First-principles data

With DFT (HSE06), we obtain for Y5Mo2O12 (space group C2) a HSE06 starting-point band gap for G0W0 of 1.41 eV.
Calculations on tetragonal CdAg₂SiTe₄ (space group I4̄2m, tetragonal) with HSE06 yield a calculated minimum vertical gap between the valence and conduction bands of 1.11 eV.
As measured, CoCrO4 (Cmcm) has a volume of 11.92 Å³/atom (diffraction). Calculations on orthorhombic cobalt(II) chromate (CoCrO₄) (space group Cmcm, orthorhombic) with HSE06 yield a volume of 12.1 Å³/atom.
With r2SCAN, we obtain for monoclinic Sr₂P₂Se₆ (space group P2₁/c, monoclinic) a compression modulus of 30 GPa.
Calculations on wurtz-stannite CdAg₂GeS₄ with r²SCAN+rVV10 yield a net magnetization of 0.00 μB/atom.
With r²SCAN+U, we obtain for tetragonal cobalt manganite (CoMn₂O₄) (space group I4₁/amd, tetragonal) (remark: without LO-TO splitting) a maximum zone-center phonon frequency (no LO-TO splitting) of 659 cm⁻¹.
With r2SCAN, we obtain for cubic Ni₇O₈ (space group Fm3̄m, cubic) a density of 6.36 g/cm3, an E_hull (compound itself excluded from the hull) of -10 meV atom⁻¹ and a cohesive energy of 4.84 eV/atom.
Calculations on PbS (space group Cmcm) (scheme: MBD-FI, parts: layers) with HSE06+TS (on r²SCAN+rVV10's structures) yield a HSE06+TS exfoliation energy of 25.3 meV/Å^2.